First-principles data

We ran DFT (LDA) on CdO [P42/mnm] and found that its mean atomic volume is 16.4 Å^3/atom. Experimentally, CdO (Fm-3m) has a volume of 12.94 Å³/atom (diffraction).